DFT (PBEsol) gives cubic CsK2Sb (at 1.5 GPa) a lowest zone-center optical phonon frequency (negative if imaginary) of 59.51 cm-1, a mean κ_lat (T = 300 K) of 0.637 W/(m K) and an isotopically pure lattice thermal conductivity κ_pure at 300 K, averaged over x, y and z of 0.639 W/(m K). GFN1-xTB (tight binding) gives α-Ti [P6_3/mmc] (at 15 GPa) a lowest zone-center optical phonon frequency (negative if imaginary) of 158.8 cm-1. DFT (PBEsol) gives B1 NaBr (-2% uniaxial strain along [001]) a lowest zone-center optical phonon frequency (negative if imaginary) of 132.8 cm-1, a mean κ_lat (T = 300 K) of 3.128 W/(m K), a lattice thermal conductivity perpendicular to the c axis at 300 K of 2.782 W/(m K), a lattice contribution to the c-axis thermal conductivity at 300 K of 3.819 W/(m K) and an isotopically pure lattice thermal conductivity κ_pure at 300 K, averaged over x, y and z of 3.147 W/(m K). Measurements on unstrained NaBr (Fm-3m) find a thermal conductivity of 2.5 W/(m K) (polycrystal, 273 K, pressed at 8000 atm) and a thermal conductivity of 2.5 W/(m K) (273 K, sample pressed at 8000 atm). SevenNet-l3i5 (machine-learned potential) predicts that breithauptite (NiSb) [P63/mmc] has a lowest zone-center optical phonon frequency (negative if imaginary) of 107.3 cm-1. PET-MAD-S 1.6 (machine-learned potential) gives hcp Ag [P63/mmc] (-0.5% biaxial strain in the (0001) plane) a lowest zone-center optical phonon frequency (negative if imaginary) of 65.86 cm-1. DFT (PBEsol) predicts that cubic KCaF3 has a lowest zone-center optical phonon frequency (negative if imaginary) of -48.55 cm-1. DFT (PBEsol) predicts that wurtzite BP (at 3 GPa) has a lowest zone-center optical phonon frequency (negative if imaginary) of 208.4 cm-1, a mean κ_lat (T = 300 K) of 487.0 W/(m K), a lattice thermal conductivity perpendicular to the c axis at 300 K of 522.6 W/(m K), a lattice contribution to the c-axis thermal conductivity at 300 K of 415.7 W/(m K) and an isotopically pure lattice thermal conductivity κ_pure at 300 K, averaged over x, y and z of 536.0 W/(m K). In experiments on BP (F-43m) at ambient pressure, the thermal conductivity is 350 W/(m K) (300 K). In experiments on BP (cubic, F-43m) at ambient pressure, the thermal conductivity is 500 W/(m K) (298 K). In experiments on BP (zincblende, F-43m) at ambient pressure, the thermal conductivity is 4.6 W/(cm K). DFT (PBEsol) gives ZnCu2Ge [Fm-3m] a lowest zone-center optical phonon frequency (negative if imaginary) of 105.9 cm-1.